According to DFT (PBE), an Al₂AsSb(112̄0) slab [P3m1, No. 156] (8.4 Å thick layer) has an electron affinity χ of 3.80 eV.

According to MACE-MPA-0 (machine-learned potential), Ta₂WN₃ (tantalum tungsten nitride) [R32, No. 155] has an enthalpy of formation of -0.80 eV/atom.

At the SevenNet-l3i5+D3(BJ) (machine-learned potential) level, In2Hf2O7 [C2/m] shows a mean atomic volume of 15.3 A^3/atom.

According to vdW-DF-C09, Ga substituting for Zn in CdZn3S4 [P-43m] (1 in 12) has a calculated largest energy gap near the Fermi level of 1.485 eV and a calculated HOMO-LUMO gap of 0.000 eV. Experimentally, Cd0.25Zn0.75S (alloy, P63mc) has a band gap of 3.2 eV (film, optical absorption).

At the rev-vdW-DF2 level, a (010) slab of HfTiN (hafnium titanium nitride) [Cmmm, No. 65] (7.5 Å thick layer) shows a density of states N(E) averaged over approximately EF ± 0.2 eV of 0.917 states/eV per atom.

At the DFT (PBEsol) level, Hf₄AlGe (hafnium aluminum germanide) [I422, No. 97] shows a mean atomic volume of 19.2 A^3/atom.

At the DFT (PBEsol) level, TiAlGa2O6 [R3] shows a volumetric mass density of 5.315 g/cc, a mean nearest-neighbour (NN) spacing of 1.918 angstrom, a cell length a of 4.992 angstrom, a lattice parameter c of 13.47 angstrom, an average distance d_avg from Al to the 6 nearest atoms of 1.927 angstrom and an average distance d_avg from Ga to the 6 nearest atoms of 2.026 angstrom.

According to DFT (LDA), a sheet of SnSb2Te4 [R-3m] (2 layers) has an E_vac − E_VBM of 4.96 eV.

At the DFT (PBE) level, TaTiO₄ (tantalum titanium oxide) [Cmmm, No. 65] shows a density of states N(E) averaged over approximately EF ± 0.4 eV of 0.482 states/eV per atom, a spin polarization near the Fermi level of 49.19 % and a maximum site-projected spin moment of 0.507 μ_B.

At the revPBE level, a (112̄0) slab of GaAl₂P₃ (gallium aluminum phosphide) [P3m1, No. 156] (3.9 Å thick layer) shows an E_vac − E_VBM of 5.70 eV.

According to TPSS, Cd₄Zn₂Se₃Te₃ [Cm, No. 8] (remark: doubtful: it includes the strain energy of another functional's geometry) has an enthalpy of formation of -0.49 eV/atom.

At the DFT (PBE) level, a (110) slab of ZrTaSi₄ (zirconium tantalum silicide) [F222, No. 22] (4.3 Å thick layer) shows an electron work function of 3.93 eV.

At the DFT (PBE) level, V substituting for W in Na2WO4 [Fd-3m] (1 in 4) shows a calculated largest energy gap near the Fermi level of 3.779 eV and a calculated HOMO-LUMO gap of 0.000 eV.

According to DFT (PBEsol), the (010) surface of InSe [Pnnm] (22.1 Å film) has a surface energy per unit area of 0.60 J/m².

According to DFT (PBE), Si has an arithmetic mean of the Voigt and Reuss shear moduli of 62.31 GPa, a VRH-averaged elastic modulus E of 151.5 GPa, an elastic constant C11 of 152.8 GPa, an elastic constant C12 of 56.75 GPa, an elastic constant C44 of 74.14 GPa and a ν (Hill average) of 0.216. When it is measured, the shear modulus is 66.6 GPa (isotropic aggregate from single-crystal data), the Young's modulus is 163 GPa (single crystal, listed for {111} crack plane), the C11 is 165.7 GPa (single crystal, 293 K, ultrasonic), the C12 is 63.9 GPa (diamond, 300 K), the C44 is 79 GPa (diamond, single crystal, 298 K, p-type, 160 ohm cm, Debye-Sears effect) and the Poisson's ratio is 0.28 (cubic).

According to DFT (PBEsol), a neutral silicon vacancy defect (Vac_Si) in CoNiSi₄ (cobalt nickel silicide) [P4/mmm, No. 123] (24 atoms per supercell) has an average nearest-neighbor outward relaxation at the defect site of -0.007 angstrom and a largest displacement of a host atom of 0.047 angstrom.